{"formula": "Mo6AlPt", "sg": "Pm-3", "case": "superlattice with 1/1 periodicity", "xc": "EAM (force field)", "θ_D from the mean sound velocity [K]": 418.4}
{"formula": "TaCo", "sg": "Pm-3m", "xc": "DFT-r2SCAN", "remark": "not the ground state", "electronic density of states near the Fermi level (within about 0.4 eV) [states/eV per atom]": 0.409, "spin polarization around the Fermi energy [%]": 42.88, "maximum local spin moment [Bohr magnetons]": 1.739}
{"formula": "Sc3ZnN", "sg": "Pm-3m", "xc": "PET-MAD-S 1.6 (machine-learned potential)", "longitudinal acoustic velocity (polycrystalline average) [km/s]": 7.453, "transverse elastic wave velocity in the polycrystal [km/s]": 4.540, "θ_D from the mean sound velocity [K]": 584.0}
{"formula": "TiMo", "sg": "Pmmm", "case": "superlattice with 1/1 periodicity", "xc": "DFT-r2SCAN", "mass per unit volume [g/cc]": 7.378, "mean nearest-neighbour distance [angstrom]": 2.577, "a-axis lattice constant [angstrom]": 2.577, "b [angstrom]": 4.603, "c-axis lattice parameter [angstrom]": 8.186, "avg. distance from Ti to its 11 NNs [angstrom]": 2.855}
{"formula": "cubic perovskite SrNbO3", "sg": "Pm-3m", "xc": "TPSS", "remark": "doubtful: it includes the strain energy of another functional's geometry", "heat of formation [eV/atom]": -2.90}
{"formula": "ZrVPt4Ga2", "sg": "P-3m1", "case": "superlattice with 2/2 periodicity", "xc": "HSE03", "electronic density of states near the Fermi level (within about 0.4 eV) [states/eV per atom]": 0.361}
{"formula": "Rh2PtTi4", "sg": "R-3m", "xc": "DFT-PBEsol", "mean atomic volume [Å³ per atom]": 15.7}
{"formula": "ordered Hf0.5Ti0.5Ag", "sg": "P21/m", "case": "superlattice with 2/2 periodicity", "xc": "r2SCAN-L", "remark": "doubtful: it includes the strain energy of another functional's geometry", "heat of formation [eV/atom]": -0.03}
{"formula": "Cd4S2SeTe", "sg": "I-4", "xc": "DFT-HSE06", "heat of formation [eV/atom]": -0.69}
{"formula": "Ba2MgCu3Sb2P2", "sg": "Pmm2", "case": "superlattice with 1/1 periodicity", "xc": "TASK", "calculated energy gap [eV]": 0.00}
{"formula": "ZrTl6", "sg": "Fm-3m", "xc": "r2SCAN-L", "electronic density of states near the Fermi level (within about 0.4 eV) [states/eV per atom]": 0.556}
{"formula": "Cu4InSb", "sg": "F-43m", "xc": "MACE-MPA-0 (machine-learned potential)", "longitudinal acoustic velocity (polycrystalline average) [km/s]": 3.744, "transverse elastic wave velocity in the polycrystal [km/s]": 1.799, "θ_D from the mean sound velocity [K]": 240.5}
{"formula": "BaAg2ZnSi", "sg": "Imm2", "xc": "PET-OMat-S (machine-learned potential)", "mean atomic volume [Å³ per atom]": 23.4}
{"formula": "In3GaTeSeS2", "sg": "Pm", "case": "superlattice with 3/3 periodicity", "xc": "MN12-SX", "calculated energy gap [eV]": 1.26}
{"formula": "TiAlB4", "sg": "P6/mmm", "case": "superlattice with 2/2 periodicity", "xc": "DFT-r2SCAN", "mean atomic volume [Å³ per atom]": 8.5}
{"formula": "Pt10InPb", "sg": "Pmmm", "xc": "DFT-r2SCAN", "mean atomic volume [Å³ per atom]": 16.2}
{"formula": "NiPdSi", "sg": "P4/nmm", "xc": "RPA@r2SCAN", "heat of formation [eV/atom]": -0.59}
{"formula": "WV2Re2Al", "sg": "Pm", "case": "superlattice with 2/2 periodicity", "xc": "DFT-PBEsol", "electronic density of states near the Fermi level (within about 0.4 eV) [states/eV per atom]": 0.610}
{"formula": "hcp Ag", "sg": "P63/mmc", "measured": "Ag (Fm-3m): Poisson's ratio = 0.38 (298 K), longitudinal speed of sound = 3.6 km/s (isotropic), transverse speed of sound = 1.61 km/s (polycrystal, 295 K); Ag (fcc, Fm-3m): Debye temperature = 215 K", "xc": "DFT-r2SCAN", "elastic tensor component C33 [GPa]": 166.7, "elastic tensor component C44 [GPa]": 25.70, "VRH Poisson's ratio": 0.367, "longitudinal acoustic velocity (polycrystalline average) [km/s]": 3.709, "transverse elastic wave velocity in the polycrystal [km/s]": 1.699, "θ_D from the mean sound velocity [K]": 220.3}
{"formula": "Ti2Pd3Pt3", "sg": "R-3m", "case": "2 + 2 superlattice", "xc": "DFT-PBEsol", "remark": "doubtful: the average over energy may be far from the value at the Fermi level itself, and can even change the other way", "electronic density of states near the Fermi level (within about 0.4 eV) [states/eV per atom]": 0.694}
{"formula": "Sr2Li2BiSbTe6", "sg": "Pm", "case": "superlattice with 1/1 periodicity", "xc": "DFT-PBEsol", "hole effective mass m_h* harmonically averaged over directions [mₑ]": 0.537}
{"formula": "Mg2Rh2Ga3", "sg": "C2/m", "xc": "DFT-r2SCAN", "heat of formation [eV/atom]": -0.57}
{"formula": "Au3GaTe4", "sg": "I-42m", "xc": "PET-OMat-S (machine-learned potential)", "heat of formation [eV/atom]": -0.16}
{"formula": "SrSe2Te", "sg": "P-421m", "xc": "DFT-PBEsol", "hole effective mass m_h* harmonically averaged over directions [mₑ]": 0.266}
{"formula": "Sr2MgZnN", "sg": "P4/mmm", "xc": "DFT-r2SCAN", "mean atomic volume [Å³ per atom]": 24.0}
{"formula": "MnCu", "sg": "Pmma", "case": "2 + 2 superlattice", "xc": "vdW-DF-C09", "electronic density of states near the Fermi level (within about 0.4 eV) [states/eV per atom]": 0.943}
{"formula": "LaNiCuSi2", "sg": "P4/nmm", "xc": "DFT (LDA)", "electronic density of states near the Fermi level (within about 0.4 eV) [states/eV per atom]": 0.428}
{"formula": "Ag2SnAs2", "sg": "P-3m1", "xc": "SevenNet-0 (machine-learned potential)", "elastic tensor component C44 [GPa]": 27.23, "highest Γ-point phonon frequency of the simulation cell [cm-1]": 146.9, "VRH Poisson's ratio": 0.367, "longitudinal acoustic velocity (polycrystalline average) [km/s]": 3.337, "transverse elastic wave velocity in the polycrystal [km/s]": 1.529, "θ_D from the mean sound velocity [K]": 181.5}
{"formula": "CrTi2HfC2N2", "sg": "Cm", "case": "2 + 2 superlattice", "xc": "DFT-HSE06", "calculated energy gap [eV]": 0.00}
{"formula": "Cr4CoNiB4", "sg": "Pmmm", "case": "superlattice with 1/1 periodicity", "xc": "MACE-MPA-0 (machine-learned potential)", "G_H [GPa]": 181.8, "isotropic Young's modulus in the Voigt–Reuss–Hill (VRH) scheme [GPa]": 451.9, "VRH Poisson's ratio": 0.242, "longitudinal acoustic velocity (polycrystalline average) [km/s]": 8.712, "transverse elastic wave velocity in the polycrystal [km/s]": 5.080, "θ_D from the mean sound velocity [K]": 815.9}
{"formula": "CeAuGe", "sg": "P63mc", "xc": "DFT-HSE06", "calculated energy gap [eV]": 0.00}
{"formula": "Ni4InSb", "sg": "F-43m", "xc": "LAK", "remark": "doubtful: it includes the strain energy of another functional's geometry", "heat of formation [eV/atom]": 0.17}